Simulation summary

Formula	Symmetry	System	Theory	Remark	Result	experimental value
Ba2Sr2AsSbCl2	No. 10	-	MACE-MPA-0 (machine-learned potential)	without LO-TO splitting	top optical phonon 143 cm⁻¹	-
Zr3MoW2Si3	No. 38	-	optB86b-vdW	-	energy of formation -0.57 eV per atom	-
alpha-Si3N4	No. 159	+1.5% isotropic strain within the (11-20) plane	GGA-PBEsol	-	volume 10.7 Å³ per atom	unstrained Si3N4 (P31c): volume 10.49 Å³/atom (diffraction)
MgZrN2	R-3m	+2% biaxial strain in the (0001) plane, other dimensions held	LC-ωPBE	-	calculated smallest direct gap 8.225 eV	-
Al4C2SSe	No. 82	[100]–[001] shear strain: +3.6%	r2SCAN+rVV10	-	calculated smallest direct gap 1.729 eV	-
Cu2ZnSnS4	P-42m	-2.4% biaxial strain in the (001) plane	rVV10	-	density of states within about 0.2 eV of the Fermi level 0.103 states/eV per atom; energy relative to the unstrained cell 6.083 meV/atom; mean in-plane stress, positive in tension -1.952 GPa	-
BaO3	No. 41	-	r²SCAN	-	longest distance from Ba to its first shell of neighbours 2.991 Å	-
HfZr2As4	No. 122	-	mBEEF	-	energy of formation -0.95 eV per atom	-
FrAlO2	No. 227	-	HSE	-	calculated band gap 5.64 eV	-
chalcopyrite MgSiN2	-	-	GGA-PBEsol	-	static permittivity 9.1	MgSiN2 (Pna21): static permittivity 9.5 (powder)
Mg2GaSbN4	No. 31	-	r²SCAN	doubtful	hole mass (harmonic mean over directions) 0.739 m_e	-
Cd2HgZnSe4	No. 8	+1.6% isotropic strain within the (001) plane	TPSS	-	calculated smallest direct gap 0.306 eV	-
K2AgSbO4	No. 82	+2% isotropic strain within the (001) plane	r²SCAN	without LO-TO splitting	top optical phonon 692 cm⁻¹	-
TiFe2Pb	Fm-3m	-	RPA@r2SCAN	-	energy of formation 0.07 eV per atom	-
SrCaPI	R3m	-	GGA-PBEsol	-	elastic Debye temperature 245.9 K	-
Hg2SnSiP4	No. 82	-	LDA	-	energy of formation -0.05 eV per atom	-